First-principles data

* monoclinic Mg2PbSnTe4 (P2/m, #10): PET-OMat-S (machine-learned potential) lowest optical-branch frequency at the BZ center (negative for an imaginary mode) 30.75 1/cm
* rhombohedral W8SiC3 (R-3m, #166): SevenNet-l3i5 (machine-learned potential) elastic stiffness coefficient c44 68.75 GPa, Poisson's ratio (Voigt–Reuss–Hill average) 0.406, longitudinal wave velocity of the polycrystalline aggregate 4.824 km/s, transverse sound velocity vt of the polycrystalline aggregate 1.915 km/s, Debye characteristic temperature from elastic data 271.3 K
* trigonal ordered NbPtSe2.5Te1.5 (P3m1, #156), constrained to the Ti2Pt2Se5Te3 lattice: LDA (remark: doubtful: the average over energy may be far from the value at the Fermi level itself, and can even change the other way) DOS within ~0.4 eV of EF 0.552 states/eV per atom
* tetragonal FeSi5 (I4/mcm, #140), constrained to the FeGa5 lattice: PBEsol+DMFT largest local d moment surviving at long times in the paramagnet 0.483 μB, largest instantaneous d-shell magnetic moment 1.768 μB, quasiparticle mass enhancement 1.318
* orthorhombic NaAuS2 (Cmcm, #63): LDA (remark: doubtful: it includes the strain energy of another functional's geometry) enthalpy of formation -0.48 eV per atom
* Zr3NbIn2C2 (P3m1): PBEsol DOS within ~0.2 eV of EF 0.355 states/eV per atom, modulus of rigidity (Hill average) 85.30 GPa, E_VRH 211.2 GPa, elastic stiffness coefficient c11 242.8 GPa, elastic stiffness coefficient c12 62.21 GPa, elastic stiffness coefficient c13 91.60 GPa
* tetragonal V2Cu5Ni (P-4m2, #115): r2SCAN optical reflectance for 589 nm light 50.43 %, optical constant n at 589 nm 3.622, Im(ñ) at 589 nm 2.804, optical constant n at 193 nm 1.616, Im(ñ) at 193 nm 1.173
* tetragonal UCoSb2 (P4/nmm, #129): LDA (remark: not the ground state; doubtful) atomic volume 19.7 A^3/atom
* monoclinic GaSeF (C2/m, #12): HSE06+D3(BJ) (remark: doubtful: it includes the strain energy of another functional's geometry) enthalpy of formation -1.50 eV per atom
* La2Zn5Sn3 (P-4m2): PBEsol DOS within ~0.2 eV of EF 0.294 states/eV per atom
* CaMgMo2N6 (P1), +2% biaxial strain in the (010) plane, other dimensions held: HSE06@PBE calculated smallest valence-to-conduction band gap at the same k-point 1.179 eV
* Mg3Pt4Ga (P4/mmm): r2SCAN DOS within ~0.2 eV of EF 0.253 states/eV per atom, modulus of rigidity (Hill average) 56.38 GPa, E_VRH 149.9 GPa, elastic stiffness coefficient c11 212.5 GPa, elastic stiffness coefficient c12 101.6 GPa, elastic stiffness coefficient c13 127.8 GPa
* orthorhombic V5Rh6Ni (Immm, #71): r2SCAN DOS within ~0.4 eV of EF 0.915 states/eV per atom
* orthorhombic UAu2 (Cmmm, #65): WC DOS within ~0.4 eV of EF 1.543 states/eV per atom, maximum atom-resolved spin moment 2.181 μB [observed: UAu2 (P6/mmm): ordered moment 1 μB (for U, 2 K, magnetometry and neutron diffraction)]
* tetragonal CoAg (P4/nmm, #129): PBEsol DOS within ~0.2 eV of EF 0.715 states/eV per atom, average band velocity magnitude at EF 3.622 10⁵ m/s, spin polarization near the Fermi level -60.08 %, modulus of rigidity (Hill average) 52.17 GPa, E_VRH 140.2 GPa, elastic stiffness coefficient c11 219.6 GPa
* tetragonal V2TaIr9 (P4/mmm, #123): PBEsol lowest optical-branch frequency at the BZ center (negative for an imaginary mode) 89.40 1/cm
* tetragonal Mo3Co4Ni5 (P4/mmm, #123), uniaxial strain ∥ [110]: -0.75%: LDA DOS within ~0.4 eV of EF 1.291 states/eV per atom
* hexagonal GdH3 (P6_3/mmc, #194), (0001) biaxial strain, ε = -1%: r2SCAN atomic volume 9.8 A^3/atom [observed: unstrained GdH3 (P-3c1): volume 10.13 Å³/atom (diffraction)]
* orthorhombic C7Cl9N (Fdd2, #43): vdW-DF-cx (remark: doubtful: it includes the strain energy of another functional's geometry) enthalpy of formation -0.14 eV per atom
* In3GaN2As2 (Cm): MS2 (remark: doubtful: it includes the strain energy of another functional's geometry) enthalpy of formation -0.03 eV per atom
* Ca3GeO (Imma), +1% uniaxial strain along [100]: optB88-vdW (remark: doubtful: the gap is so narrow that the bands may be crossed or inverted) calculated smallest valence-to-conduction band gap at the same k-point 0.079 eV [observed: unstrained Ca3GeO (Imma): band gap 0.8 eV (powder, diffuse reflectance)]
* pyrite-type MgSe2 (Pa-3, #205): LDA (VWN) calculated smallest valence-to-conduction band gap at the same k-point 1.759 eV
* rhombohedral TiW2Mo4Al (R3m, #160), R3m-ordered, unlike-pair fraction 50%: EAM (force field) energy measured from that of the R-3m ordering with an unlike-pair fraction of 100% -63.75 meV atom⁻¹
* trigonal Sn4TiS4Se6 (P3m1, #156): HSE06+D3 calculated VBM–CBM gap 1.11 eV